| Compound | Symmetry | Method | Volume [Å³ per atom] | experiment |
|---|---|---|---|---|
| orthorhombic Co$_2$MoHfSi$_2$ | Pmn2$_1$, No. 31 | PBE | 13 | - |
| tetragonal Ca$_2$SrF$_6$ | I4/mmm, No. 139 | r2SCAN+D3(BJ) | 14 | - |
| ErAs | Fm-3m | PBE | 25 | volume 23.54 Å³/atom (diffraction) |
| trigonal In$_3$Pt$_2$ | P-3m1, No. 164 | PBE | 21 | - |